Compound	Space group	Case	Theory	Remark	Result	experiment
Hf3Ti	P-6m2	-	r2SCAN	-	shear modulus 67 GPa; Young's modulus 165 GPa	-
InKO<sub>2</sub>	R-3m	-	r2SCAN	-	formation energy -1.8 eV/atom	-
ZnAl2SnN4	I-42m	-	HSE06	-	complexity factor of the holes in HSE06 3.0; hole mass in HSE06, in the lightest direction 0.96 mₑ; hole mass in HSE06, in the heaviest direction 1.29 mₑ; least vertical distance from the holes' band to the next, near its edge, in HSE06 0.01 eV; assured complexity factor of the holes in HSE06 3.0; assured density-of-states mass of the holes in HSE06 2.20 mₑ	-
Cu<sub>2</sub>O	C2/m	-	a learned potential, at 300 K with vibrations, on a structure that the potential relaxed and DFT didn't	-	volume at 300 K with vibrations by a learned potential 12.68 Å³ per atom	Cu2O (Pn-3m): volume = 12.97 Å³/atom (diffraction)
rock-salt HfN	Fm-3m	-	phonons alone in PBEsol, at 300 K	-	mean free path of electrons at 300 K 6.1 nm	-
MoO<sub>6</sub>SeZn	P2<sub>1</sub>2<sub>1</sub>2	-	r2SCAN, static, by perturbation theory	-	powder-averaged static d 5.49 pm/V; largest static d for like polarisations 7.50 pm/V	-
Cl<sub>5</sub>CuTe	C2	temperature: 300, bands: hse06, carriers: electrons, doping: 19	r2SCAN's bands fitted to HSE06's (with spin-orbit coupling)	-	band gap of the bands used, in HSE06 with spin-orbit coupling 1.45 eV	-
BiCdI2	P-3m1	-	r2SCAN+rVV10	-	volume 37 Å³/atom	-
3R-CuO<sub>2</sub>Rh	-	temperature: 600, bands: hse06, carriers: holes, doping: 21	strained cells' levels (r2SCAN, without spin-orbit coupling)	-	holes' deformation potential 3.2 eV	-
(1 1 0)-oriented CRu<sub>3</sub>Ta surface	Pm-3m	-	r2SCAN+rVV10	-	surface energy 2.5 J/m2	-
Mn<sub>2</sub>NaTe<sub>3</sub>	P6<sub>3</sub>/mmc	-	r2SCAN+DMFT at 600 K with no U on the anions and a fixed double counting, paramagnetic, from the conductivity under 0.5 eV	-	plasma energy of the conductivity under 0.5 eV by DMFT 2.38 eV	-
CaO<sub>6</sub>Ru<sub>2</sub>	P-31m	-	r2SCAN	-	formation energy -1.7 eV/atom	-
Cu<sub>3</sub>Mg<sub>2</sub>Zn	P4<sub>3</sub>32	-	r2SCAN	-	volume 14 Å³/atom	-
rutile CrO2	P42/mnm	-	r2SCAN, for the best-conducting or the mean polarisation	above a zero of ε1 at 0.79 eV that is too damped to count	energy of the lowest plasmon for the best-conducting or the mean polarisation 10.26 eV	-
(1 3 0)-oriented BeP<sub>2</sub>Si surface	C222	-	r2SCAN	may be polar	surface energy 1.3 J/m2	-
ordered Ge<sub>0.9</sub>Si<sub>0.1</sub>	I-4	-	HSE06	-	computed least direct gap 1.10 eV	-
Be<sub>6</sub>O<sub>8</sub>Ru	P-42m	-	HSE06	-	computed least direct gap 2.59 eV	-
Na2CN2	R-3m	-	r2SCAN	-	formation energy -0.6 eV/atom	-
BeN<sub>4</sub>Si<sub>2</sub>Zn	Pc	-	r2SCAN	-	net magnetic moment 0.0 μB/atom	-
Ag<sub>8</sub>CaNa<sub>3</sub>	R3m	-	r2SCAN	-	bulk modulus 56 GPa	-
MgO<sub>8</sub>Ru<sub>2</sub>	P1	-	HSE06 with independent particles	-	electronic permittivity by independent particles on HSE06's bands 7.79; absorption coefficient at 193 nm on HSE06's bands 60.25 per μm	-
Mg2HgSe3	Cc	-	r2SCAN+rVV10	-	shear modulus 15 GPa; Young's modulus 42 GPa	-
As<sub>2</sub>S<sub>3</sub>	P-3m1	-	r2SCAN+rVV10	-	volume 21 Å³/atom	As2S3 (P21/c): volume = 23.14 Å³/atom (diffraction)
BiSnTe	P-3m1	-	r2SCAN+rVV10	-	density 7.47 g/cm³; energy above competing phases 38 meV/atom; cohesive energy 2.99 eV/atom; states at Fermi level 0.14 per eV per atom	-